DFT results

PBEsol run on cubic ZrN, +3.6% biaxial strain in the (001) plane finished: volume = 12 Å³/atom [observed: unstrained ZrN (Fm-3m): volume 11.99 Å³/atom (diffraction)]
LDA run on CaMg2Sb2 in P-3m1, trigonal, -1.5% biaxial strain in the (0001) plane finished: volume = 27 Å³/atom [observed: unstrained CaMg2Sb2 (P-3m1): volume 28.51 Å³/atom (diffraction)]